PBEsol run on CdP4 [P21/c] finished: lattice parameter a = 5.225 Å, b-axis length = 5.120 Å, c lattice constant = 7.597 Å, unit-cell angle β = 99.15 deg [lab value: a = 5.27, b = 5.19, c = 7.66 Å (X-ray diffraction, on the paper's own axes)]
HSE06 run on Mo2S3 [P21/m] finished: calculated energy band gap = 0.00 eV
HSE06+D3 run on perovskite ScPrO3 finished: lattice parameter a = 5.755 Å, b-axis length = 7.966 Å, c lattice constant = 5.563 Å [lab value: a = 5.78, b = 8.025, c = 5.608 Å (diffraction, on the paper's own axes)]
r²SCAN0 run on ceria (CeO2) finished: static dielectric constant κ = 26.4 [lab value: static permittivity 26 (bulk)]
AM05 run on Fe2P [P-62m] finished: formation energy per atom = -0.57 eV/atom [lab value: formation enthalpy -163 kJ/mol (298 K)]
PBE0 run on rhombohedral KIO3 [R3m] finished: static dielectric constant κ = 9.2 [lab value: KIO3 (P1): static permittivity 16.9 (at 2 MHz)]
BEEF-vdW run on T′-Nd2CuO4 [I4/mmm] finished: V/N = 14.1 Å^3/atom [lab value: volume 13.53 Å³/atom (diffraction)]
revPBE+D3 run on Ta2Mn3O8 [No. 88] (remark: D3 may have made this false; in its own antiferromagnetic order) finished: net magnetic moment μ = 0.00 μB per atom